Crystal & Symmetry & Case & Method & Average volume per atom [Å³ per atom] & experimental value \\
\hline
In$_{3}$GaAs$_{3}$Sb & Amm2 & - & LDA & 27.6 & - \\
Hf3Sb4 & I4/mmm & - & r²SCAN & 23.1 & - \\
C$_{15}$H$_{26}$O$_{3}$S & P1 & - & MACE-MPA-0+D3(BJ) (machine-learned potential) & 9.3 & volume = 8.56 Å³/atom (293 K, diffraction) \\
Fe5Ni6Al & Immm & +1.5% uniaxial strain along [001] & GGA-PBEsol & 10.9 & - \\
RhPdNi$_{2}$Si$_{2}$ & P4mm & - & BEEF-vdW & 12.7 & - \\
zinc-blende CdSe & - & +0.75% axial strain in the [111] direction & GGA-PBEsol & 28.1 & unstrained CdSe (P63mc): volume = 28.05 Å³/atom (diffraction) \\
NaIn4I5 & R-3m & - & GGA-PBEsol & 38.3 & - \\
In$_{2}$Ga$_{2}$As$_{3}$Sb & Fmm2 & - & GGA-PBEsol & 26.8 & - \\